Computed values

## CaRuO3 (space group R-3c)
r2SCAN meta-GGA results
remark: doubtful
elastic constant C44: 16.26 GPa
largest spin moment on one atom: 1.264 μB
Poisson's ratio (Hill average): 0.402
longitudinal speed of sound in a polycrystal: 6.740 km/s
transverse speed of sound in a polycrystal: 2.724 km/s
elastic Debye temperature: 407.8 K
measured: CaRuO3 (Pnma): Debye temperature 370 K (calorimetric, from low-temperature T^3 term, 3 to 10 K)

## PtIn2 (space group Fm-3m), Ta substituting for In, 3.12% Ta
r2SCAN meta-GGA results
remark: doubtful: the k-mesh, or the interpolation on it, may be too coarse
density of states within about 0.4 eV of the Fermi level: 0.357 states/eV per atom

## BaNiO2 (space group P3_121)
rigid-ion Morse (force field) results
volume: 17 Å³/atom
measured: BaNiO2 (Cmcm): volume 15.66 Å³/atom (diffraction)

## tetragonal yttrium niobate(101) slab, film thickness 4.7 Å
vdW-DF2 results
remark: doubtful: it includes the strain energy of another functional's geometry
surface energy: 1.1 J/m2

## IrNiSrZn (space group R3m)
SevenNet-0 (machine-learned potential) results
bulk modulus: 79 GPa

## Al2GaHf3NiPd2, (010) slab, t_film ≈ 12 Å, surface ∥ parent {10-10}_hex, Cu replacing the outermost Pd
optB88-vdW results
work function: 4.2 eV

## Ir8Ta(100) slab (space group I4/mmm), film thickness 8.2 Å
SevenNet-l3i5 (machine-learned potential) results
surface energy: 2.8 J/m2

## F6FeY (space group C2/m)
HISS results
remark: doubtful
electron effective mass: 6.08 m_e

## ReSeTe (space group F-43m)
MACE-MPA-0 (machine-learned potential) results
longitudinal speed of sound in a polycrystal: 3.701 km/s
transverse speed of sound in a polycrystal: 1.978 km/s
elastic Debye temperature: 231.5 K

## Ba2MnO3 (space group C2/c), Rb substituting for Ba (site 2 of 2), 1 in 8
r²SCAN+rVV10 results
remark: not the ground state; doubtful: it includes the strain energy of another functional's geometry
substitution energy: 2.0 eV

## dihafnium silicide (Hf2Si) (space group I4/mcm), substitutional Sn on the Si site (Sn_Si), 1 in every 8 substituted
DFT (PBEsol) results
density of states within about 0.4 eV of the Fermi level: 0.470 states/eV per atom

## ZrTi4NbN6 (space group P2/m), neutral N vacancy (site 2 of 4), 24-atom cell
r2SCAN meta-GGA results
density of states within about 0.4 eV of the Fermi level: 0.442 states/eV per atom

## CSiV3(001) slab (space group Pnma), film thickness 11.1 Å
vdW-DF3-opt2 results
remark: doubtful: the k-mesh, or the interpolation on it, may be too coarse
work function: 4.5 eV

## Sc3RuAg2 (space group P4/mmm)
DFT (PBEsol) results
density of states within about 0.4 eV of the Fermi level: 0.715 states/eV per atom

## La2RhSn4(110) slab (space group Amm2), film thickness 4.8 Å
r2SCAN meta-GGA results
work function: 3.4 eV

## BaGaSbF (space group P4/nmm)
HSE06 hybrid DFT results
remark: doubtful: it includes the strain energy of another functional's geometry
formation energy: -1.8 eV/atom